Simulation summary

SnSiO4 [Cmmm] by PBEsol → median optical transition energy E_med 10.29 eV
CsPPb [#160] by r²SCAN → effective mass of electrons 0.30 mₑ
MnP-type NiSi [Pnma] by r²SCAN → atomic volume 11.9 Å³/atom [expt.: volume 12.09 Å³/atom (diffraction)]
Pt4CuAuIn2 [P4/nmm], 2 + 2 superlattice by PBEsol → density of electronic states g(E) within roughly 0.4 eV on either side of the Fermi level 0.309 states/eV per atom